{"formula": "Cr2Se2IBr", "sg": "Pmm2", "case": "(010) surface", "xc": "r2SCAN+rVV10", "surface energy [J/m^2]": 0.45}
{"formula": "PdTaBO₆", "sg": "P2/c, No. 13", "xc": "DFT-r2SCAN", "volume [Å³/atom]": 10.1}
{"formula": "CuInAlTe₄", "sg": "I-4, No. 82", "xc": "r2SCAN+rVV10", "E_form [eV/atom]": -0.33}
{"formula": "B₈O₃S₆", "sg": "P321, No. 150", "xc": "r2SCAN+rVV10", "magnetic moment [Bohr magnetons per atom]": 0.00}
{"formula": "ScTi₄Mn₂ (110)", "sg": "I4/mmm, No. 139", "xc": "DFT-r2SCAN", "work function φ [eV]": 4.13}
{"formula": "AuCrF₃", "sg": "P4/mmm, No. 123", "xc": "r2SCAN+U", "volume [Å³/atom]": 13.1}
{"formula": "Sn₂Ge₂Sb₅", "sg": "P6/mmm, No. 191", "xc": "r2SCAN+rVV10", "volume [Å³/atom]": 26.1}
{"formula": "AcCrGe₃", "sg": "P6₃/mmc, No. 194", "xc": "DFT-r2SCAN", "volume [Å³/atom]": 21.1}
{"formula": "Cu₃HgMnSbO₆", "sg": "P1, No. 1", "case": "start: r²SCAN+U", "xc": "DFT (r2SCAN+U)", "Hubbard-corrected r2SCAN band gap underlying one-shot GW [eV]": 0.36}
{"formula": "B6O", "sg": "R-3m", "xc": "DFT-r2SCAN", "volume [Å³/atom]": 7.3, "expt.": "volume = 7.37 Å³/atom (diffraction)"}
{"formula": "Ba₂Au(PO₄)₂", "sg": "C2/m, No. 12", "xc": "DFT-r2SCAN", "E_form [eV/atom]": -2.54}
{"formula": "La₂Mn₃Ni₄Ga₃", "sg": "P6/mmm, No. 191", "xc": "DFT-r2SCAN", "bulk modulus B0 [GPa]": 99}